DFT results

RbCuAlN₂ (#115) by PET-OMat-S (machine-learned potential) => volume per atom 17.0 Å^3/atom
Heusler Ni₂MnSn (#225) by MACE-MPA-0 (machine-learned potential) => volume per atom 14.0 Å^3/atom; vs observed: volume 13.91 Å³/atom (diffraction)
InCuGa2O4 (P-6m2) by DFT (PBEsol) => volume per atom 11.9 Å^3/atom
ordered K₀.₅Na₀.₅Pt₂Se₁.₅S₁.₅ (#8), -1.6% biaxial strain in the (001) plane by DFT (PBE) => volume per atom 23.8 Å^3/atom
beta-trisilicon tetranitride, +0.5% biaxial strain in the (0001) plane by PET-OMat-S+D3(BJ) (machine-learned potential) => volume per atom 10.5 Å^3/atom; vs observed: unstrained Si3N4 (P63/m): volume 10.39 Å³/atom (150 K, diffraction)
2H-Si₀.₅Ge₀.₅, at 2 GPa by DFT (r2SCAN) => volume per atom 20.8 Å^3/atom
ordered ReS₁.₂₅Se₀.₂₅Te₀.₅ (#156), at 2 GPa by r²SCAN+D3(BJ) => volume per atom 18.8 Å^3/atom
cubic Laves phase ZrFe₂ by EAM (force field) => volume per atom 13.7 Å^3/atom; vs observed: volume 14.83 Å³/atom (diffraction)
La12Co6In (Im-3) by DFT (PBE) => volume per atom 27.7 Å^3/atom
alpha-anhydrous beryllium sulfate, -2% uniaxial strain along [110] by DFT (PBEsol) => volume per atom 11.7 Å^3/atom; vs observed: unstrained BeSO4 (I-4): volume 11.59 Å³/atom (diffraction)
CuGaO2 (P3m1) by SevenNet-l3i5 (machine-learned potential) => volume per atom 12.3 Å^3/atom; vs observed: CuGaO2 (R-3m): volume 11.32 Å³/atom (diffraction)
TaNbO₅ (#6) by PET-OMat-S (machine-learned potential) => volume per atom 14.3 Å^3/atom
ordered AlSe₀.₅S₀.₅ (#160) by MACE-MPA-0+D3(BJ) (machine-learned potential) => volume per atom 23.8 Å^3/atom
CdGeN2 (R3m) by MACE-MPA-0 (machine-learned potential) => volume per atom 14.1 Å^3/atom
YZnTlC₂ (#115) by SevenNet-0 (machine-learned potential) => volume per atom 17.7 Å^3/atom
zirconium(IV) iodide (ZrI₄) (#215), -1% biaxial strain in the (001) plane by DFT (LDA) => volume per atom 41.4 Å^3/atom
La₂Co₃Cu₃ (#47), -1.2% biaxial strain in the (001) plane by DFT (LDA) => volume per atom 14.4 Å^3/atom
YLaAl2O6 (P-3m1) by DFT (PBE) => volume per atom 12.9 Å^3/atom
Ag₂V₃S₆Te (#189) by vdW-DF-cx => volume per atom 17.4 Å^3/atom; vs observed: volume 17.74 Å³/atom (293 K, diffraction)
Lu₂CuGa₈ (#123) by PET-OMat-S (machine-learned potential) => volume per atom 18.3 Å^3/atom
dhcp aluminium, at 3 GPa by DFT (LDA) => volume per atom 15.4 Å^3/atom; vs observed: Al (Fm-3m) at ambient pressure: volume 16.60 Å³/atom (diffraction)
zinc-blende AlAs (F-43m), +1.2% uniaxial strain along [001] by SCAN => volume per atom 22.9 Å^3/atom; vs observed: unstrained AlAs (F-43m): volume 22.67 Å³/atom (diffraction)
hafnium monosilicide (HfSi) (#63) by WC => volume per atom 19.6 Å^3/atom; vs observed: HfSi (Pnma): volume 16.97 Å³/atom (diffraction)
WSSe (#187), -1% biaxial strain in the (0001) plane by PBE+D3(BJ) => volume per atom 18.2 Å^3/atom